DFT results

compound & space group & case & theory & remark & result & lab value \\
\hline
cubic perovskite NbKO3 & - & - & HISS & - & absorption edge at α = 10 μm⁻¹ 4.432 eV; optical reflectivity at a wavelength of 589 nm 14.62 %; refractive index n (λ = 589 nm) 2.238; extinction coefficient at 589 nm 0.000; refractive index n (λ = 193 nm) 2.357; extinction coefficient at 193 nm 1.331 & NbKO3 (amorphous): refractive index = 2.119 (barrier layer amorphised by He ion implantation, waveguide mode profiling) \\
6R-TaSe2 & - & +0.5% uniaxial strain along [11-20] & HSE06+D3(BJ) & - & electronic density of states near the Fermi level (within about 0.2 eV) 0.437 states/eV per atom; E_strained − E_unstrained 0.248 meV atom⁻¹; applied uniaxial stress (σ > 0 for tension) 0.833 GPa & - \\
Mo3Nb5 & P4/mmm & at 15 GPa & r2SCAN & - & unit-cell parameter a 3.169 Å; unit-cell edge length c 12.71 Å; ρ_calc 9.788 g cm⁻³; average nearest-neighbor distance ⟨dNN⟩ 2.722 Å; smallest first-neighbour distance of niobium 2.715 Å; first-shell Nb bond distance (max.) 3.239 Å & - \\
Rb4AuI2Cl & Imma & - & PET-OMat-S (machine-learned potential) & - & volume 47.0 Å³/atom & - \\
SnAlRu3Y & P6/mmm & - & LDA (VWN) & - & calculated band-gap energy 0.00 eV & - \\
Co3Fe2Ge & P-3m1 & - & MS2 & - & calculated band-gap energy 0.00 eV & - \\
L12 Pt3Fe & - & - & MEAM (force field) & not the ground state & volume 14.2 Å³/atom & volume = 14.42 Å³/atom (diffraction) \\
ordered GeSe0.5Te0.5 & Pmn21 & +1.2% biaxial strain in the (010) plane & B1WC & - & calculated band-gap energy 1.20 eV & - \\